First-principles data

Mg3Pd12W [P4/mmm], at 6 GPa
functional: r2SCAN
average DOS within approximately ±0.4 eV of the Fermi level: 0.663 states/eV per atom

chalcopyrite GaLiTe2
functional: PBEsol
unit-cell parameter a: 6.319 Å
c-axis length: 11.77 Å
crystallographic density Dx: 4.693 g cm⁻³
average nearest-neighbor distance ⟨dNN⟩: 2.649 Å
experiment: a = 6.338, c = 11.701 Å (chalcopyrite, 300 K, powder XRD)

Cl3CsK2 [P-3m1]
functional: r2SCAN
c33: 25.83 GPa
c44: 14.01 GPa
νH: 0.283
longitudinal sound speed in the polycrystalline material: 3.382 km s⁻¹
polycrystalline shear wave velocity: 1.860 km s⁻¹
θD^el: 189.3 K

Rb2CrCl2Br2 [I4/mmm], on the lattice of Rb2MgCl2Br2
functional: PBEsol
average DOS within approximately ±0.2 eV of the Fermi level: 0.145 states/eV per atom
spin polarization ratio near the Fermi energy: 100 %
largest atomic spin magnetic moment: 3.641 μ_B

VTiAs2 [Pmc21]
functional: r2SCAN
average DOS within approximately ±0.2 eV of the Fermi level: 0.834 states/eV per atom
isotropic shear modulus μ (Hill approximation): 73.26 GPa
modulus of elasticity (Hill average): 183.6 GPa
νH: 0.253
longitudinal sound speed in the polycrystalline material: 5.929 km s⁻¹
polycrystalline shear wave velocity: 3.410 km s⁻¹

NbNiSi [Imma]
functional: PBEsol
volume per atom: 12.8 A^3/atom

delta-GaSe, shear strain of +4.5% between the [1-100] and [11-20] directions
functional: r²SCAN+D3(BJ)
average nearest-neighbor distance ⟨dNN⟩: 2.436 Å
minimum first-shell distance around Se: 2.441 Å
distance from Se to its farthest first-shell neighbor: 2.473 Å

NiCuAl [Imma]
functional: MACE-MPA-0 (machine-learned potential)
volume per atom: 12.7 A^3/atom